formula; space group; case; experiment; theory; remark; result
Mn2Cs2O3; No. 14; -; -; DFT-r2SCAN; -; highest spin magnetic moment among all atomic sites 4.400 μ_B
SnO; -; sheet; -; DFT-PBEsol; -; EA 2.55 eV
BP; No. 194; -; BP (adamantine, F-43m): band gap 2.0 eV (300 K); HSEsol; -; calculated E_gap 0.36 eV
InGa2Al2P5; R3m; -; -; PET-OMat-S (machine-learned potential); -; "elastic modulus C44 38.87 GPa; Poisson's ratio ν_H in the Hill approximation 0.254; theoretical Vickers hardness (H_v, empirical model) 6.584 GPa; speed of sound (longitudinal, polycrystalline) 6.142 km s⁻¹; S-wave velocity of the polycrystalline material 3.526 km s⁻¹; elastic Debye temperature θ_D 416.6 K"
ordered In0.25Al0.25Ga0.5As; No. 8; -; -; DFT-PBE; -; average nearest-neighbor distance at the 4-coordinate As site 2.537 Å
ZrO2; Pbcn; -; ZrO2 (P21/c): volume 11.73 Å³/atom (298 K, diffraction); DFT-PBEsol; -; mean atomic volume 12.2 Å3/atom
ordered PbHf0.5Ti0.5O3; No. 123; P4/mmm starting geometry; -; TPSS; doubtful: it includes the strain energy of another functional's geometry; enthalpy of formation -2.48 eV per atom
CuCo2O4; R3m; -; -; revPBE; -; "DOS within ~0.4 eV of E_F 0.618 states/eV per atom; spin polarisation in the vicinity of the Fermi level -3.13 %; highest spin magnetic moment among all atomic sites 2.382 μ_B"